We ran PBE on CoCuAs2P2 (space group No. 2) (superlattice with 2/2 periodicity) and found that its volume per atom is 16.1 A^3/atom.

When LiGaSeS (space group No. 10) (superlattice with 1/1 periodicity) is calculated with PBE+D3, the volume per atom is 17.8 A^3/atom.

When BaPBr (space group No. 9) is calculated with SevenNet-l3i5 (machine-learned potential) (remark: doubtful: it relaxed to a cell whose proportions differ from the given one's by over 8%), the volume per atom is 34.0 A^3/atom.

When Mg3AsP (space group No. 164) (superlattice with 2/2 periodicity) is calculated with PBEsol, the volume per atom is 20.1 A^3/atom.

When Zr2Sn2S4SeTe3 (space group No. 8) (superlattice with 1/1 periodicity) is calculated with PBEsol, the volume per atom is 27.4 A^3/atom.

When In3GaAs2P2 (space group No. 6) (superlattice with 2/2 periodicity) is calculated with PBEsol, the volume per atom is 25.4 A^3/atom.

When the lead cadmium selenide Pb3CdSe4 (space group No. 12) is calculated with LDA, the volume per atom is 25.8 A^3/atom.

We ran LDA on the tantalum tin antimonide Ta6SnSb (space group No. 200) (superlattice with 1/1 periodicity) and found that its volume per atom is 17.8 A^3/atom.

We ran LDA on SnGeTeSe (space group Cm) (2 + 2 superlattice) and found that its volume per atom is 26.2 A^3/atom.

We ran PBE+D3(BJ) on WSTe (space group No. 160) and found that its volume per atom is 20.3 A^3/atom.

When the mercury aluminum sulfide HgAl2S4 (space group No. 82) is calculated with MACE-MPA-0 (machine-learned potential), the volume per atom is 23.4 A^3/atom. In experiments on it, the volume is 22.07 Å³/atom (diffraction).

When the cadmium mercury zinc sulfide CdHgZn2S4 (space group No. 156) (superlattice with 1/1 periodicity) is calculated with PBEsol, the volume per atom is 22.0 A^3/atom.

When Na4SiGeO6 (space group No. 8) (superlattice with 1/1 periodicity) is calculated with LDA, the volume per atom is 12.8 A^3/atom.

We ran PBE on the tantalum niobium antimonide Ta3Nb3Sb2 (space group No. 155) (superlattice with 1/1 periodicity) and found that its volume per atom is 18.5 A^3/atom.

When MoTeSe (space group No. 160) is calculated with PET-MAD-S 1.6+D3(BJ) (machine-learned potential), the volume per atom is 22.7 A^3/atom.

When Cs2WBr3Cl3 (space group No. 160) (superlattice with 1/1 periodicity) is calculated with MACE-MPA-0 (machine-learned potential), the volume per atom is 36.3 A^3/atom.

When FeCo3 (space group Pmm2) is calculated with PBE, the volume per atom is 11.1 A^3/atom.

When Cs2IBr (space group No. 47) (superlattice with 3/3 periodicity) is calculated with PBEsol, the volume per atom is 42.3 A^3/atom.

When Ti2MoWCN (space group No. 44) (superlattice with 1/1 periodicity) is calculated with PET-OMAD-S (machine-learned potential), the volume per atom is 12.2 A^3/atom.

When HfZrTi2Si2Ge2 (space group No. 6) (superlattice with 2/2 periodicity) is calculated with r2SCAN, the volume per atom is 16.6 A^3/atom.

When NbWAlC (space group P63mc) is calculated with PET-OMAD-S (machine-learned potential), the volume per atom is 13.7 A^3/atom.

We ran PW91 on intermetallic NiFe (space group No. 187) and found that its volume per atom is 11.3 A^3/atom. In experiments on NiFe (P4/mmm), the volume is 11.49 Å³/atom (diffraction).

When MoWSi4 (space group Pmmn) (2 + 2 superlattice) is calculated with PBEsol, the volume per atom is 13.4 A^3/atom.

We ran PET-MAD-S 1.6 (machine-learned potential) on Mg3SbAs (space group P2/c) (2 + 2 superlattice) and found that its volume per atom is 23.6 A^3/atom.

When cubic Ag2O (space group Pn-3m) is calculated with r2SCAN, the volume per atom is 17.9 A^3/atom. When it is measured, the volume is 17.50 Å³/atom (diffraction).

We ran PBEsol on Ag2InSn (space group P2/c) (2 + 2 superlattice) and found that its volume per atom is 20.6 A^3/atom.

We ran LDA on Zn2PBr (space group No. 156) and found that its volume per atom is 21.8 A^3/atom.

When SiGeN2O (space group Cm) (2 + 2 superlattice) is calculated with LDA, the volume per atom is 12.6 A^3/atom.

We ran RPBE on ScGaAlBP4 (space group No. 1) (superlattice with 2/2 periodicity) and found that its volume per atom is 19.9 A^3/atom.

When intermetallic YAgMg (space group No. 194) is calculated with r2SCAN, the volume per atom is 23.1 A^3/atom. Experiment gives YAgMg (P-62m) a volume of 23.37 Å³/atom (diffraction).

When the tantalum niobium nitride Ta2NbN3 (space group No. 174) is calculated with SevenNet-0 (machine-learned potential), the volume per atom is 11.6 A^3/atom.

We ran LDA on Zn2GeSe2S2 (space group No. 42) (superlattice with 3/3 periodicity) and found that its volume per atom is 21.3 A^3/atom.